{"formula": "Cl4H2Si2", "sg": "No. 14", "case": "at 4 GPa", "xc": "HSE06+BSE", "EB of the lowest-lying direct exciton [eV]": 1.200, "lowest optically allowed excitonic transition energy [eV]": 4.410, "refractive index at 589 nm including excitonic effects": 2.001}
{"formula": "ordered Si2.5Ge0.5C2", "sg": "No. 44", "case": "+2% uniaxial strain along [100]", "xc": "r²SCAN", "N(E) within ~0.2 eV of EF [states/eV per atom]": 0.069, "strain energy Es [meV atom⁻¹]": 4.470, "longitudinal stress in uniaxial tension (+) or compression (−) [GPa]": 6.230}
{"formula": "β-NbPt3", "case": "-1.2% biaxial strain in the (010) plane", "xc": "r²SCAN", "distance from platinum to the furthest atom in its first coordination sphere [Å]": 2.848, "lattice strain Δd/d0 of the (010) planes [%]": 1.038}
{"formula": "CoPt6Rh2Sc3", "sg": "No. 12", "case": "-3.6% biaxial strain in the (001) plane", "xc": "r²SCAN", "N(E) within ~0.4 eV of EF [states/eV per atom]": 0.620, "spin polarisation near the Fermi level [%]": -10.80, "largest local magnetic moment (spin contribution) [μ_B]": 2.017, "⟨σ∥⟩ (tension positive) [GPa]": -18.66}
{"formula": "NbTe2", "sg": "No. 187", "xc": "OFR2", "N(E) within ~0.4 eV of EF [states/eV per atom]": 0.779}
{"formula": "O", "sg": "No. 136", "case": "at 1.5 GPa", "xc": "r²SCAN+D3(BJ)", "net magnetization [μ_B/atom]": 1.0}
{"formula": "Ga2Sc", "sg": "No. 63", "xc": "AM05", "calculated energy band gap [eV]": 0.0}
{"formula": "In3Nb5", "sg": "No. 65", "xc": "PET-OMAD-S (machine-learned potential)", "lowest optical-branch frequency at the BZ center (negative for an imaginary mode) [cm^-1]": 105.2}
{"formula": "Hf3OPb", "sg": "No. 63", "case": "-2% biaxial strain in the (010) plane", "xc": "r²SCAN", "remark": "doubtful", "strain energy Es [meV atom⁻¹]": 8.800}
{"formula": "Ce2FeMgO6", "sg": "No. 12", "case": "at 6 GPa", "xc": "GGA-PBEsol", "length of lattice vector b [Å]": 5.374, "cell parameter along the c axis [Å]": 5.431, "density [g cm⁻³]": 6.774, "mean nearest-neighbour distance [Å]": 2.019, "mean Ce-site bond distance (CN = 5) [Å]": 2.284}
{"formula": "AsCu3S4", "sg": "No. 215", "case": "+2% biaxial strain in the (111) plane", "xc": "BEEF-vdW", "N(E) within ~0.2 eV of EF [states/eV per atom]": 0.469, "strain energy Es [meV atom⁻¹]": 5.316, "⟨σ∥⟩ (tension positive) [GPa]": 2.208}
{"formula": "C8H7Cl4N2O2", "sg": "P21/m", "case": "at 3 GPa", "xc": "vdW-DF3-opt2", "N(E) within ~0.4 eV of EF [states/eV per atom]": 0.042}
{"formula": "C4Si3", "sg": "No. 12", "xc": "HSE", "unit cell dimension a [Å]": 13.18, "length of lattice vector b [Å]": 3.001, "cell parameter along the c axis [Å]": 7.579, "density [g cm⁻³]": 3.179, "mean nearest-neighbour distance [Å]": 1.704, "angle β between the conventional lattice vectors a and c [deg]": 112.8}
{"formula": "C4H12I4N2", "sg": "No. 2", "case": "at 8 GPa", "measured": "C4H12I4N2 (P-1) at ambient pressure: volume = 14.31 Å³/atom (85 K, diffraction)", "xc": "GGA-PBEsol", "atomic volume [Å3/atom]": 11}
{"formula": "FeGa3Ir2", "sg": "No. 123", "case": "on the lattice of FeCo2Ga3", "xc": "PET-OMat-S (machine-learned potential)", "B0 [GPa]": 359}
{"formula": "NaSSeY", "sg": "No. 160", "xc": "HSE", "ΔEf [eV atom⁻¹]": -2.0}